Calculated properties

ZnSiCS(112̄0) slab in R3m, #160, 6.6 Å thin film by PBE+D3(BJ) -> theoretical minimum direct energy gap 1.366 eV
MgZnO₂(112̄0) slab in P3m1, #156, 4.9 Å thin film by DFT-LDA -> theoretical minimum direct energy gap 2.121 eV; vs expt.: MgZnO2 (alloy, P63mc): band gap 4.5 eV (film)
SnSiGe₂(001) slab in C2/m, #12, H-passivated thin film, t = 7.1 Å by DFT-LDA -> theoretical minimum direct energy gap 0.890 eV
lonsdaleite elemental silicon(112̄0) slab, H-passivated thin film, t = 7.6 Å by LAK -> theoretical minimum direct energy gap 2.519 eV; vs expt.: bulk Si (phase not stated): smallest direct gap 3.4 eV (4.2 K, at the Γ point)